{"compound": "HfCo4Ge6", "space_group": "I-42m", "system": "+1% uniaxial strain along [110]", "method": "r2SCAN", "volume [A^3/atom]": 14.6}
{"compound": "Rh3Fe", "space_group": "P6_3/mmc, hexagonal", "method": "r2SCAN", "remark": "not the ground state", "volume [A^3/atom]": 13.5}
{"compound": "Y3La5Sb8", "space_group": "R-3m, rhombohedral", "method": "PBEsol", "volume [A^3/atom]": 31.7}
{"compound": "NpPd3", "space_group": "P63/mmc", "method": "PBEsol", "volume [A^3/atom]": 16.9, "observed": "NpPd3 (Pm-3m): volume 17.17 Å³/atom (diffraction)"}
{"compound": "SnPt2Sr5", "space_group": "I4/mcm, tetragonal", "method": "PBEsol", "volume [A^3/atom]": 31.5}
{"compound": "PdIr3Ce2Si4", "space_group": "P-4m2, tetragonal", "system": "pressure: 10 GPa", "method": "PET-OMat-S (machine-learned potential)", "volume [A^3/atom]": 16.4}
{"compound": "GaBr2I", "space_group": "P6_3/mmc, hexagonal", "method": "PET-OMat-S (machine-learned potential)", "volume [A^3/atom]": 42.7}
{"compound": "A-type Lu2O3", "space_group": "P-3m1, trigonal", "method": "PBEsol", "volume [A^3/atom]": 12.6, "observed": "Lu2O3 (I213): volume 13.94 Å³/atom (diffraction)"}
{"compound": "GaRuIn", "space_group": "Cmcm, orthorhombic", "method": "r2SCAN", "remark": "doubtful", "volume [A^3/atom]": 16.4}
{"compound": "cubic antiperovskite Ca3GeO", "method": "WC", "volume [A^3/atom]": 20.4, "observed": "volume 21.14 Å³/atom (diffraction)"}
{"compound": "MgBa2N6C6O6", "space_group": "R-3, rhombohedral", "method": "r2SCAN", "volume [A^3/atom]": 11.4, "observed": "volume 11.37 Å³/atom (153 K, diffraction)"}
{"compound": "CeCoNiAs2", "space_group": "P4/nmm", "system": "-1.2% uniaxial strain along [110]", "method": "PBEsol", "volume [A^3/atom]": 15.5}
{"compound": "alpha-Sn", "method": "GFN1-xTB (tight binding)", "volume [A^3/atom]": 34.4, "observed": "volume 34.19 Å³/atom (diffraction)"}
{"compound": "Rh", "system": "under uniaxial strain of +1.2% in the [111] direction", "method": "PET-MAD-S 1.6 (machine-learned potential)", "volume [A^3/atom]": 13.8, "observed": "unstrained Rh (Fm-3m): volume 13.75 Å³/atom (diffraction)"}
{"compound": "Cs3RbPd2H4", "space_group": "Amm2", "method": "PET-MAD-S 1.6+D3(BJ) (machine-learned potential)", "volume [A^3/atom]": 24.9}
{"compound": "HfRuGe", "space_group": "Pnma", "system": "+1% biaxial strain in the (100) plane", "method": "AM05", "volume [A^3/atom]": 16.3}
{"compound": "Pb4GeTe5", "space_group": "R-3m", "method": "r2SCAN0", "volume [A^3/atom]": 32.8}
{"compound": "Al4AgCo2Ir", "space_group": "R-3m, rhombohedral", "method": "PBEsol", "volume [A^3/atom]": 13.0}
{"compound": "Ga5N3As2", "space_group": "R3m, rhombohedral", "method": "PET-OMat-S (machine-learned potential)", "volume [A^3/atom]": 16.0}
{"compound": "Fe8Al3", "space_group": "R-3m", "system": "spins ferromagnetic", "method": "OFR2", "volume [A^3/atom]": 11.6}
{"compound": "SnTi2P", "space_group": "P6_3/mmc, hexagonal", "method": "PET-OMat-S (machine-learned potential)", "volume [A^3/atom]": 18.1}
{"compound": "MoCaO4", "space_group": "I4_1/a, tetragonal", "system": "pressure: 16 GPa", "method": "LDA", "volume [A^3/atom]": 10.8, "observed": "MoCaO4 (I41/a) at ambient pressure: volume 12.99 Å³/atom (298 K, diffraction)"}
{"compound": "CrCdKBr6", "space_group": "P312, trigonal", "system": "+0.5% (0001) biaxial strain", "method": "PBEsol", "volume [A^3/atom]": 32.2}
{"compound": "Cu2InLaTe4", "space_group": "P2/m, monoclinic", "method": "PBEsol", "volume [A^3/atom]": 28.4}
{"compound": "C5H12Cl2N4OZn", "space_group": "P-1, triclinic", "method": "LDA", "volume [A^3/atom]": 9.5, "observed": "volume 11.14 Å³/atom (100 K, diffraction)"}
{"compound": "LaFI2", "space_group": "R3m, rhombohedral", "method": "r2SCAN+D3(BJ)", "volume [A^3/atom]": 31.3}
{"compound": "GaFe3PrDy2", "space_group": "Cmcm, orthorhombic", "method": "PBE", "volume [A^3/atom]": 20.0}
{"compound": "InRu4Lu5", "space_group": "P4/mmm, tetragonal", "method": "r2SCAN-L", "volume [A^3/atom]": 19.9}
{"compound": "Fe2SrBa3O6", "space_group": "C2, monoclinic", "method": "MACE-MPA-0 (machine-learned potential)", "volume [A^3/atom]": 17.6}
{"compound": "CaBa3Te2Se2", "space_group": "Pm, monoclinic", "method": "r2SCAN", "volume [A^3/atom]": 37.5}
{"compound": "Ge5Si4C", "space_group": "Imm2", "system": "+1.5% biaxial strain in the (001) plane", "method": "PBEsol", "volume [A^3/atom]": 19.4}
{"compound": "ZnHg2Mg2Te5", "space_group": "R3m, rhombohedral", "system": "R3m chemical order, 25% hetero-pairs", "method": "PET-OMAD-S (machine-learned potential)", "volume [A^3/atom]": 32.8}